{"formula": "Al3BN2P2", "sg": "P-4m2", "case": "at 12 GPa", "xc": "DFT (PBEsol)", "volume per atom [Å^3/atom]": 12}
{"formula": "barium cobalt zinc nitride Ba2CoZnN", "sg": "P4/mmm, No. 123", "xc": "MS0", "volume per atom [Å^3/atom]": 24}
{"formula": "CaAuAl", "sg": "P4/nmm", "xc": "r2SCAN meta-GGA", "volume per atom [Å^3/atom]": 22}
{"formula": "Al6AsN5", "sg": "P31m, No. 157", "xc": "r2SCAN meta-GGA", "volume per atom [Å^3/atom]": 12}
{"formula": "intermetallic IrRhPt10", "sg": "I4/mmm, No. 139", "xc": "vdW-DF3-opt2", "volume per atom [Å^3/atom]": 15}
{"formula": "lanthanum titanium niobium germanide La2TiNbGe2", "sg": "P-4m2, No. 115", "case": "biaxial ε∥ = -1%, (001) plane", "xc": "HSE06 hybrid DFT", "volume per atom [Å^3/atom]": 24}
{"formula": "OsC4O4", "sg": "Ibam, No. 72", "measured": "OsC4O4 (P21/c): volume = 15.84 Å³/atom (diffraction)", "xc": "r²SCAN+rVV10+SOC", "volume per atom [Å^3/atom]": 15}
{"formula": "K4H3F", "sg": "I4/mmm", "xc": "r²SCAN+SOC", "volume per atom [Å^3/atom]": 21}
{"formula": "V2RhC", "sg": "R3m", "xc": "HISS", "volume per atom [Å^3/atom]": 11}
{"formula": "Sr2GeO4", "sg": "Ama2, No. 40", "case": "biaxial ε∥ = -3%, (010) plane", "xc": "rigid-ion Morse (force field)", "volume per atom [Å^3/atom]": 16}
{"formula": "Mo2TiCN2", "sg": "P3m1, No. 156", "xc": "DFT (PBEsol)", "volume per atom [Å^3/atom]": 10}
{"formula": "alpha-NaFeO2-type SrHfN2", "sg": "R-3m", "xc": "DFT (PBEsol)", "volume per atom [Å^3/atom]": 14}